Computed values

kotoite (Mg3B2O6) | SCAN | calculated widest gap near the Fermi level: 6.084 eV | calculated gap between filled and empty levels: 6.084 eV
boron monoarsenide (BAs), Si incorporated on the B sublattice in a sheet, site fraction 1/16 | HSEsol (remark: doubtful: the step to a band edge, which was taken from another method's bands, may not hold here) | calculated widest gap near the Fermi level: 0.941 eV | calculated gap between filled and empty levels: 0.941 eV
CsCuO (Cmcm) | HSE06 | calculated widest gap near the Fermi level: 2.298 eV | calculated gap between filled and empty levels: 2.298 eV
GaP (I-4m2), under +2.4% of biaxial strain in the (001) plane | PBEsol | calculated widest gap near the Fermi level: 1.130 eV | calculated gap between filled and empty levels: 1.130 eV; vs measured: unstrained GaP (phase not stated): band gap 2.26 eV (indirect, approximate)
ordered Ga1.5Al0.5O3 (Cm, #8), neutral O monovacancy (site 5 of 6), calculated in a cell of 30 atoms | optB88-vdW | calculated widest gap near the Fermi level: 2.347 eV | calculated gap between filled and empty levels: 2.347 eV; vs measured: Ga1.5Al0.5O3 (alloy, monoclinic beta, C2/m): band gap 5.15 eV (film, XPS energy loss onset)
Sn2HfBa3O9 (P4/mmm, #123), neutral interstitial H, calculated in a cell of 30 atoms | r2SCAN+rVV10 | calculated widest gap near the Fermi level: 2.363 eV | calculated gap between filled and empty levels: 0.000 eV
ordered AlP0.8As0.2 (I-4m2, #119), Ge incorporated on the P sublattice (site 1 of 2), site fraction 1/12 | vdW-DF-cx | calculated widest gap near the Fermi level: 1.160 eV | calculated gap between filled and empty levels: 0.000 eV
CsRbAgSbCl6 (F-43m) | WC | calculated widest gap near the Fermi level: 1.172 eV | calculated gap between filled and empty levels: 1.172 eV
Sc2AlN3 (P2/m), neutral Sc vacancy (site 3 of 3), 24-atom cell | HSE06 (remark: doubtful: the moment doesn't fit the electron count, so bands are partly filled on this k-mesh) | calculated widest gap near the Fermi level: 1.357 eV | calculated gap between filled and empty levels: 0.000 eV | net spin moment of the cell: 1.999 μB | largest spin moment on one atom: 0.467 μB
ordered Mg0.5Zn0.5Se (P3m1, #156), (0001) biaxial strain, ε_∥ = -0.8% | HSE06 | calculated widest gap near the Fermi level: 2.900 eV | calculated gap between filled and empty levels: 2.900 eV
InNaF4 (R-3m, #166) | PBEsol | calculated widest gap near the Fermi level: 4.106 eV | calculated gap between filled and empty levels: 4.106 eV
SnHfO4 (I4_1md, #109) | HSE06@PBE | calculated widest gap near the Fermi level: 4.086 eV | calculated gap between filled and empty levels: 4.086 eV
Hf2GeSiO8 (I-4, #82), neutral O monovacancy (next to 1 Ge), calculated in a cell of 24 atoms | PBE0@PBE | calculated widest gap near the Fermi level: 5.139 eV | calculated gap between filled and empty levels: 5.139 eV
ordered Ge0.5Sn0.5O2 (Cmmm, #65), Bi incorporated on the Ge sublattice, site fraction 1/4 | vdW-DF-cx+U | calculated widest gap near the Fermi level: 0.592 eV | calculated gap between filled and empty levels: 0.000 eV
Sn2CdMgO6 (Cm, #8) | PBE | calculated widest gap near the Fermi level: 1.226 eV | calculated gap between filled and empty levels: 1.226 eV
MgO (Fm-3m), Cu substituting for Mg, 1 in 16 | HSE06 | calculated widest gap near the Fermi level: 3.276 eV | calculated gap between filled and empty levels: 1.430 eV | net spin moment of the cell: 1 μB | largest spin moment on one atom: 0.708 μB; vs measured: undoped MgO (NaCl type, Fm-3m): band gap 8.0 eV
Zn2MgO3 (I-4m2, #119), (001) biaxial strain, ε_∥ = -2.4% | PBE | calculated widest gap near the Fermi level: 1.424 eV | calculated gap between filled and empty levels: 1.424 eV; vs measured: Zn2MgO3 (alloy, P63mc): band gap 3.99 eV (film, optical transmission)
galena (lead monosulfide) (Fm-3m, #225) | HSE06 | calculated widest gap near the Fermi level: 1.008 eV | calculated gap between filled and empty levels: 1.008 eV; vs measured: band gap 0.41 eV (direct)
AlInAg2Se4 (I-4, #82) | RPBE | calculated widest gap near the Fermi level: 0.838 eV | calculated gap between filled and empty levels: 0.838 eV
Mo4SSe7 (P3m1), Te substituting for Se (site 4 of 7), 1 in 21 | HSE06@PBE | calculated widest gap near the Fermi level: 1.095 eV | calculated gap between filled and empty levels: 1.095 eV
rubidium hydride (RbH) (I4/mmm, #139), neutral interstitial Rb, 32-atom supercell at -2% (001) epitaxial strain | HSE06 | calculated widest gap near the Fermi level: 3.435 eV | calculated gap between filled and empty levels: 0.000 eV | largest spin moment on one atom: 0.026 μB; vs measured: undoped RbH (Fm-3m): band gap 4.91 eV (powder, optical transmission)
antimony selenide iodide (SbSeI) (Pnma, #62) | HSE06@PBE | calculated widest gap near the Fermi level: 2.042 eV | calculated gap between filled and empty levels: 2.042 eV; vs measured: band gap 1.61 eV (SbSI type)
Al3Ga3InP7 (Cm, #8), Ge incorporated on the Ga sublattice (site 3 of 3), dopant: Ge, 16.7% | PBE+D3 | calculated widest gap near the Fermi level: 1.143 eV | calculated gap between filled and empty levels: 0.000 eV
laitakarite (Bi4Se3), neutral Bi monovacancy (next to 6 Se), calculated in a cell of 28 atoms | r2SCAN+D3(BJ) (remark: doubtful: the moment doesn't fit the electron count, so bands are partly filled on this k-mesh) | calculated widest gap near the Fermi level: 0.317 eV | calculated gap between filled and empty levels: 0.000 eV